DFT results

Calculations on Sr₅P₂O₂ (Cmmm, orthorhombic) with r²SCAN yield a volume per atom of 25 Å³/atom.
With GGA-PBEsol, we obtain for AuBiCeSrO₆ (Pm, monoclinic) a volume per atom of 15 Å³/atom.
Calculations on Ni₃ZnS₄ (R3̄m, rhombohedral) with r²SCAN+rVV10 yield a volume per atom of 14 Å³/atom.
Calculations on Ti₁₃Sc₁₀N₂₇ (C2/m, monoclinic) with r²SCAN yield a volume per atom of 11 Å³/atom.
Calculations on GaBa₂O₃ (P2₁, monoclinic) with r²SCAN yield a volume per atom of 19 Å³/atom.
With r²SCAN, we obtain for Mo₂MgCaN₄ (P3̄m1, trigonal) a volume per atom of 10 Å³/atom.
Calculations on ZnLi₂Ge (I4/mmm, tetragonal) (nonmagnetic calculation) with r²SCAN yield a volume per atom of 15 Å³/atom. As measured, ZnLi2Ge (F-43m) has a volume of 14.28 Å³/atom (diffraction).
With HSE, we obtain for SnHgLu₆O₁₂ (R3, rhombohedral) a volume per atom of 14 Å³/atom.
With r²SCAN+U+rVV10, we obtain for NaFeO(SeO3) (P212121) a volume per atom of 13 Å³/atom.
Calculations on GeV₂O₄ (Fd3̄m, cubic) with r²SCAN yield a volume per atom of 11 Å³/atom.
Calculations on CuOHBr (P2₁/c, monoclinic) with r²SCAN+rVV10 yield a volume per atom of 14 Å³/atom.
Calculations on Sn2GeO6 (Pbcn) with r²SCAN+rVV10 yield a volume per atom of 11 Å³/atom.
Calculations on BaCaS2 (Pnma) with r²SCAN yield a volume per atom of 28 Å³/atom.
With r²SCAN, we obtain for AgHoO₂ (R3̄m, rhombohedral) a volume per atom of 16 Å³/atom.
With HSEsol, we obtain for BaS₂ (Cmce, orthorhombic) a volume per atom of 29 Å³/atom. As measured, BaS2 (C2/c) has a volume of 29.04 Å³/atom (diffraction).
Calculations on Zr₃CO₄ (R3̄m, rhombohedral) with r²SCAN+rVV10 yield a volume per atom of 12 Å³/atom.